{"formula": "CaCO3", "sg": "No. 160", "xc": "MACE-MPA-0 (machine-learned potential)", "remark": "without LO-TO splitting", "highest phonon wavenumber at q = 0 (without LO–TO splitting) [cm^-1]": 1414, "measured": "CaCO3 (Pnma): highest zone-centre phonon = 1575 cm⁻¹ (298 K, Raman spectroscopy)"}